Simulation summary

compound & symmetry & system & theory & remark & result & experiment \\
\hline
ordered In0.75Al0.25N & P-43m & +1% biaxial strain in the (001) plane & PBE0 & - & calculated minimum direct energy gap 2.128 eV & - \\
ZrPbPtS6 & P3m1 & - & DFT (LDA) & doubtful: the gap is so narrow that the bands may be inverted & mh* (harmonic average over directions) 1.899 m0 & - \\
Ag4Al & C2/m & - & SCAN & - & DOS within ~0.2 eV of EF 0.272 states/eV per atom & - \\
ZrSiNbN3 & P3m1 & - & DFT-r2SCAN & - & V/N 10.1 Å³ per atom & - \\
lutetium(III) sulfide (Lu2S3) & Pnma & - & HSE06+D3(BJ) & without LO-TO splitting & highest optical phonon frequency at Γ 368 1/cm & Lu2S3 (R-3c): highest zone-centre phonon = 312 cm⁻¹ (doped, highest Raman peak) \\
Rb2CsNbO4 & I-42m & - & DFT-PBEsol & - & total (electronic + ionic) dielectric constant 7.8 & - \\
antifluorite magnesium silicide & - & +1% biaxial strain in the (111) plane & r2SCAN0 & - & calculated minimum direct energy gap 3.428 eV; elastic strain energy 1.725 meV/atom; mean in-plane normal stress in the tension-positive convention 1.409 GPa & unstrained Mg2Si (Fm-3m): smallest direct gap = 2.17 eV \\
CsNaLiP & R3m & - & DFT-r2SCAN & doubtful & mh* (harmonic average over directions) 0.829 m0 & - \\
Cs5AgO2Te & P4/mmm & - & GAM & - & c33 23.47 GPa; c44 4.83 GPa; Poisson's ratio (Voigt–Reuss–Hill average) 0.328; polycrystalline P-wave velocity 2.410 km s⁻¹; polycrystalline shear wave velocity 1.219 km s⁻¹; Debye temperature (elastic) 116.2 K & - \\
CsTlO2 & R-3m & -1.5% biaxial strain in the (0001) plane & DFT (LDA) & - & total (electronic + ionic) dielectric constant 15.5 & - \\
ordered YSc0.5Ga0.5N2 & Pmmm & - & DFT-r2SCAN & - & mh* (harmonic average over directions) 0.364 m0 & - \\
ordered K0.5Na0.5AgTe & P-3m1 & - & MACE-MPA-0 (machine-learned potential) & - & c44 10.36 GPa; Poisson's ratio (Voigt–Reuss–Hill average) 0.288; polycrystalline P-wave velocity 2.917 km s⁻¹; polycrystalline shear wave velocity 1.593 km s⁻¹; Debye temperature (elastic) 171.7 K & - \\